DFT results

compound & symmetry & case & theory & volume per atom [Å^3/atom] & experimental value \\
\hline
rutile titanium dioxide & - & -1.5% uniaxial strain along [001] & WC & 10.3 & unstrained TiO2 (P42/mnm): volume 10.38 Å³/atom (diffraction) \\
orthorhombic GeSi7 & Amm2 & at 4.5 GPa & PET-OMAD-S (machine-learned potential) & 19.4 & - \\
rock salt niobium monocarbide & Fm-3m & - & GGA-PBEsol & 11.0 & volume 11.16 Å³/atom (diffraction) \\
RbK5Cl6 & C2/m & +2.25% biaxial strain in the (100) plane & PET-MAD-S 1.6 (machine-learned potential) & 32.6 & - \\
rhombohedral BTO & - & +1.2% biaxial strain in the (0001) plane & GGA-PBE & 13.6 & unstrained BaTiO3 (R3m): volume 12.83 Å³/atom (diffraction) \\
orthorhombic TlCu2TaS4 & Ama2 & -1.2% biaxial strain in the (001) plane & CHGNet 0.3.0 (machine-learned potential) & 24.3 & unstrained TlCu2TaS4 (Ama2): volume 23.07 Å³/atom (diffraction) \\
trigonal Ga2InN3 & P-3m1 & - & GGA-PBEsol & 10.5 & - \\
TaPtS2Se2 & C2/m & - & PBE+D3(BJ) & 20.1 & - \\
GdGaGe & P-6m2 & - & MACE-MPA-0 (machine-learned potential) & 21.2 & - \\
monoclinic NbMoRu3Co3 & Pm & - & r²SCAN & 12.9 & - \\
hexagonal WS2 (tungsten disulfide) & P63/mmc & - & PET-OMat-S+D3(BJ) (machine-learned potential) & 17.6 & volume 17.68 Å³/atom (diffraction) \\
In5P3Sb2 & Cm & +2.4% biaxial strain in the (001) plane & GGA-PBEsol & 29.5 & - \\
beta-Zr2N2S & - & - & r²SCAN & 14.6 & volume 14.47 Å³/atom (diffraction) \\
hexagonal Ni6BSi2 & P-62m & +0.8% biaxial strain in the (10-10) plane & LDA & 9.8 & unstrained Ni6BSi2 (P-62m): volume 10.38 Å³/atom (diffraction) \\
trigonal Ba3SiS & P3m1 & at 2 GPa & PET-OMAD-S (machine-learned potential) & 33.8 & - \\
CoTe & P63/mmc & -1.5% biaxial strain in the (0001) plane & MACE-MPA-0 (machine-learned potential) & 17.3 & - \\